Simulation summary

## Ga₅AlN₆ (Cm), biaxial ε_∥ = +4.5%, (100) plane
DFT-r2SCAN results
calculated smallest direct gap: 1.817 eV

## PtPdNi2Ge4 (Pm), +4.5% shear strain between [100] and [010]
DFT (LDA) results
calculated band gap: 0.0 eV

## HfWN₂ (P6̄m2)
rSCAN results
density of states within about 0.2 eV of the Fermi level: 0.222 states/eV per atom
mean Fermi velocity: 2.867 10⁵ m/s

## alpha-cristobalite silica (P4₁2₁2)
rigid-ion Morse (force field) results
volume: 13 Å³/atom
experiment: volume = 14.27 Å³/atom (296 K, diffraction)

## Ta₂NbSbO₁₀ (Pmm2)
PBE0 results
calculated smallest direct gap: 4.037 eV

## PtNiGe₂ (Pmn2₁), biaxial ε_∥ = +1%, (001) plane
WC results
volume: 15 Å³/atom

## NaYBi₆ (P4/mmm), under an applied pressure of 6 GPa
DFT (LDA) results
density of states within about 0.2 eV of the Fermi level: 0.447 states/eV per atom

## rutile-type zirconia, biaxial ε_∥ = +1.2%, (100) plane
PET-OMat-S+D3(BJ) (machine-learned potential) results
energy relative to the unstrained cell: 3.054 meV/atom
mean in-plane stress, positive in tension: 3.210 GPa

## MoReTe4 (P-6m2), at 3 GPa
rVV10 results
volume: 25 Å³/atom

## hexagonal zinc selenide
PET-OMat-S (machine-learned potential) results
remark: without LO-TO splitting
highest zone-center phonon: 202 cm-1
experiment: ZnSe (zinc blende, F-43m): highest zone-centre phonon = 205 cm⁻¹ (powder, 300 K, Raman scattering)

## Si4N4Cl3Br, sheet
DFT-HSE06 results
remark: doubtful
electron affinity: 3.1 eV

## NaNbS₂ (P6₃/mmc)
GW (G₀W₀@PBEsol) results
calculated smallest direct gap: 1.774 eV

## alpha-magnesium antimonide, biaxial ε_∥ = -2%, (101̄0) plane
DFT-PBEsol results
volume: 25 Å³/atom
experiment: unstrained Mg3Sb2 (P-3m1): volume = 26.18 Å³/atom (diffraction)

## α-silver aluminate, uniaxially strained by -3.6% along [0001]
DFT-PBE results
volume: 11 Å³/atom
experiment: unstrained AgAlO2 (P63/mmc): volume = 11.09 Å³/atom (diffraction)

## Pt (Fm-3m)
DFT-PBEsol results
density of states within about 0.2 eV of the Fermi level: 1.787 states/eV per atom
mean Fermi velocity: 4.305 10⁵ m/s
melting point: 1830 K
experiment: melting point = 1755 °C, or 2028 K (hard platinum)

## ZrTiS₂Se₂ (P3m1)
DFT-HSE06 results
remark: doubtful: the step to a band edge, which was taken from another method's bands, may not hold here
calculated smallest direct gap: 0.826 eV

## TaNbW₂Se₈ (Pmm2), biaxial ε_∥ = -3.6%, (010) plane
r2SCAN+D3(BJ) results
longest distance from Ta to its first shell of neighbours: 2.554 Å
strain normal to the (010) plane: 1.355 %

## magnesium germanium nitride (MgGeN₂) (P3m1), biaxial ε_∥ = +1%, (0001) plane
PET-MAD-S 1.6 (machine-learned potential) results
remark: without LO-TO splitting
highest zone-center phonon: 839 cm-1

## CuScCl₄ (P2/m), with the lattice vectors of CuInCl₄
HSEsol results
calculated band gap: 2.2 eV

## tetrairon nitride (Fe₄N) (Pm3̄m)
LAK results
magnetic moment: 2.2 μB/atom
experiment: saturation moment per atom = 1.8 μB (approximate, magnetometer)

## PbGe (F4̄3m), +2.25% equibiaxial strain in (110), other strain components zero
DFT-PBE results
mean distance to the nearest neighbour: 2.817 Å
shortest distance from Pb to its first shell of neighbours: 2.817 Å
longest distance from Pb to its first shell of neighbours: 2.834 Å

## YInGa₂N₄ (Pmmm), under an applied pressure of 15 GPa
r2SCAN+rVV10 results
remark: doubtful
density of states within about 0.2 eV of the Fermi level: 0.058 states/eV per atom

## tin monoxide (SnO), nanosheet
DFT (LDA) results
calculated band gap: 3.0 eV

## Li₃VTe₃S (R3m)
DFT-PBE results
bulk modulus: 8 GPa

## MgCdZnO₃ (Cm), +3% uniaxial deformation along [001], cell otherwise fixed
MACE-MPA-0+D3(BJ) (machine-learned potential) results
energy relative to the unstrained cell: 4.714 meV/atom
uniaxial stress, positive in tension: 3.762 GPa

## β-nickel monoaluminide, with the lattice vectors of IrAl
DFT-PBE results
density of states within about 0.2 eV of the Fermi level: 0.484 states/eV per atom
mean Fermi velocity: 6.729 10⁵ m/s
largest spin moment on one atom: 0.000 μB
shear modulus (Hill average): 46.38 GPa
Young's modulus (Hill average): 118.4 GPa
elastic constant C11: 117.7 GPa
experiment: NiAl (Pm-3m): shear modulus = 70 GPa (single crystal, aggregate average of measured single-crystal constants); unstrained NiAl (B2, Pm-3m): C11 = 212 GPa (single crystal, 298 K); unstrained NiAl (Pm-3m): Young's modulus = 188 GPa (polycrystal, 298 K)

## InSc2N3 (I4/mmm), on the lattice of YSc2N3
DFT-r2SCAN results
bulk modulus: 154 GPa

## CsCl-type IrZr
DFT-PBEsol results
calculated band gap: 0.0 eV

## MgHgO2 (P3m1)
MACE-MPA-0 (machine-learned potential) results
shear modulus (Hill average): 19.64 GPa
Young's modulus (Hill average): 54.66 GPa
elastic constant C11: 109.4 GPa
elastic constant C12: 61.95 GPa
elastic constant C13: 60.43 GPa
elastic constant C33: 192.9 GPa

## neodymium oxybromide (NdOBr) (Cmme), uniaxially strained by +0.75% along [100]
DFT-PBEsol results
remark: doubtful: the gap is so narrow that the bands may be inverted
electron effective mass: 4.93 m_e

## tetragonal PbTiO3 (P4mm), +1.6% biaxial strain in the (110) plane
PET-MAD-S 1.6 (machine-learned potential) results
volume: 13 Å³/atom
experiment: unstrained PbTiO3 (P4mm): volume = 12.62 Å³/atom (298 K, diffraction)

## hafnium germanate (HfGeO₄) (Cmmm)
MACE-MPA-0 (machine-learned potential) results
shear modulus (Hill average): 104.3 GPa
Young's modulus (Hill average): 265.4 GPa
Poisson's ratio (Hill average): 0.273
longitudinal speed of sound in a polycrystal: 6.545 km/s
transverse speed of sound in a polycrystal: 3.658 km/s
elastic Debye temperature: 542.0 K